Q: What does DFT-PBE give for PbSb2O6-type strontium metaantimonate (space group P-31m)?
A: The theoretical widest gap near the Fermi level is 3.009 eV and the theoretical gap between filled and empty levels is 3.009 eV.
When SrSb2O6 (P-31m) is measured, the band gap is 5.0 eV (powder, optical).

Q: What does HSE06+D3(BJ) give for the (110) surface of Li4SrN2 (space group I41/amd) (5.4 Å film) (remark: doubtful: the step to a band edge, which was taken from another method's bands, may not hold here)?
A: The theoretical smallest direct gap is 0.152 eV.

Task: estimate the DFT-PBEsol result for Ge3C (space group P3m1).
Answer: density of states within about 0.4 eV of the Fermi level 0.168 states/eV per atom

Q: What does optB88-vdW give for a sheet of α-SnSe (space group Pnma) (4 layers) (remark: doubtful)?
A: The cleavage energy is 0.44 J/m2.

Q: What does DFT-PBE give for AuGa (space group Pnma)?
A: The formation energy is -0.24 eV/atom.

Q: What does DFT-PBE give for GeSi2N4 (space group P21/m)?
A: The lattice constant a is 7.813 Å, the lattice constant b is 2.994 Å, the lattice constant c is 7.850 Å, the density is 3.846 g/cm³, the mean distance to the nearest neighbour is 1.763 Å and the β of the conventional cell is 119.7 °.

Q: What does DFT-PBEsol give for the (11-20) ordered Ta0.5Nb0.5N surface (space group P-6m2) (t_film = 4.4 Å)?
A: The work function is 4.16 eV.

Task: estimate the DFT-PBE result for a neutral Al vacancy (site 1 of 4) in InAl4Sb5 (space group Cm) (30-atom cell).
Answer: mean outward shift of the defect site's first shell of neighbours -0.237 Å and largest shift of a host atom 0.256 Å